DFT results

r2SCAN+rVV10 gives rhombohedral TaBiSn2O6 [R-3, No. 148] a directionally averaged hole effective mass (harmonic mean) of 0.574 mₑ.

PW91 predicts that LiZnN [F-43m] has a mean atomic volume of 10 Å^3/atom. When LiZnN (F-43m) is measured, the volume is 9.67 Å³/atom (diffraction).

PET-MAD-S 1.6 (machine-learned potential) gives monoclinic TiSi2O6 [C2, No. 5] a wavenumber of the lowest-lying optical phonon at the Brillouin zone centre (negative if imaginary) of 81.91 cm-1.

PET-OMAD-S (machine-learned potential) predicts that rhombohedral AlZnScO4 [R3m, No. 160] has a wavenumber of the lowest-lying optical phonon at the Brillouin zone centre (negative if imaginary) of 104.7 cm-1.

r²SCAN predicts that B2AlSb3 [Imm2] has a wavenumber of the lowest-lying optical phonon at the Brillouin zone centre (negative if imaginary) of 73.67 cm-1.

GGA-PBEsol gives stannite copper manganese tin selenide [I-42m, No. 121] ([001], [100] shear strain component = +3.6%) an average distance from each atom to its closest neighbor of 2.422 angstrom, a minimum first-shell coordination distance d_min of Sn of 2.600 angstrom and a distance from tin to the furthest atom in its first coordination sphere of 2.616 angstrom.

SevenNet-0+D3(BJ) (machine-learned potential) gives monoclinic PbRb2GeO4 [C2, No. 5] (remark: without LO-TO splitting) a highest phonon wavenumber at q = 0 (without LO–TO splitting) of 648 cm-1.

GLLB-SC predicts that orthorhombic SnO (tin(II) oxide) [Cmc2_1, No. 36] (under 6 GPa) has a m_e* of 0.25 mₑ.

PBE+U gives monoclinic V7TbO12 [C2/m, No. 12] an a of 10.59 angstrom, a unit-cell edge length b of 7.640 angstrom, a unit-cell parameter c of 7.515 angstrom and a lattice parameter β (conventional cell) of 134.1 degrees.

MACE-MPA-0 (machine-learned potential) gives trigonal ZnCd2CuO4 [P3m1, No. 156] a C44 of 15.14 GPa.

PET-OMat-S (machine-learned potential) predicts that Cd2SSe [P4/mmm] has a wavenumber of the lowest-lying optical phonon at the Brillouin zone centre (negative if imaginary) of 30.96 cm-1.

GGA-PBE gives rhombohedral Ge2SnTiO6 [R3m, No. 160] a wavenumber of the lowest-lying optical phonon at the Brillouin zone centre (negative if imaginary) of 65.06 cm-1, an average ε_∞ of 5.793 and a zero-frequency electronic refractive index (directional average) of 2.407.